Crystal & Space group & Method & Remark & Result & measured \\
\hline
K2Ni3O4 & R-3m & r²SCAN & - & volume 14.6 Å^3/atom & - \\
AcAgO3 & Pm-3m, no. 221 & r²SCAN & - & E_form -1.83 eV per atom & - \\
CuFe2S3 & Imm2 & r²SCAN & - & ρ 4.11 g/cm^3; signed distance to the hull of all other phases (positive above) 23 meV atom⁻¹; energy of cohesion 4.20 eV per atom; total DOS at the Fermi energy 0.23 per eV per atom & CuFe2S3 (cubanite, Pnma): density = 4.026 g/cm³ (298 K, X-ray density) \\
Ce2Be10C7 & I4/mmm, no. 139 & GGA-PBE & - & E_form -0.19 eV per atom & - \\
Mn2FeSi & F-43m, no. 216 & r²SCAN & - & site magnetic moment (max.) 2.96 μB; magnetisation μ_0M 0.52 T; magnitude of the spin polarization at the Fermi level 100 % & - \\
Cs4InCrCl8 & Cmmm, no. 65 & r2SCAN+U & - & calculated E_g (direct) 0.65 eV & - \\
Li2CO3 (lithium carbonate) & Cm, no. 8 & r2SCAN+rVV10 & - & E_form -2.04 eV per atom & Li2CO3 (C2/c): formation enthalpy = -1200 kJ/mol (thermochemical compilation) \\
Li3SrTaO5 & P-1, no. 2 & r²SCAN & - & calculated E_g (direct) 4.93 eV & - \\
ordered Ba0.5Ca0.5Se & R-3m, no. 166 & r2SCAN+rVV10 & - & ρ 4.54 g/cm^3; signed distance to the hull of all other phases (positive above) 40 meV atom⁻¹; energy of cohesion 4.79 eV per atom & - \\
RbSn & P4_2/n, no. 86 & r²SCAN & - & calculated E_g (direct) 1.34 eV & - \\
Pr2MgGe2 & P4/mbm & r²SCAN & 4f moments left out & magnetic moment per atom 0.00 μB per atom & - \\
LiLuZnP2 & P3m1, no. 156 & r²SCAN & - & compression modulus 81 GPa & - \\
ScNi2Ga & Pnma, no. 62 & GGA-PBE & - & magnetic moment per atom 0.00 μB per atom & - \\
α-Zr(HPO3)2 & P-3 & r²SCAN & - & magnetic moment per atom 0.00 μB per atom & - \\
Na5AgSb2 & R-3m, no. 166 & r2SCAN+rVV10 & - & calculated E_g (direct) 1.22 eV & - \\
antifluorite sodium sulfide & Fm-3m, no. 225 & r2SCANh & - & calculated E_g (direct) 3.65 eV; ρ 1.88 g/cm^3; signed distance to the hull of all other phases (positive above) -608 meV atom⁻¹ & density = 1.856 g/cm³ (cubic, 287 K) \\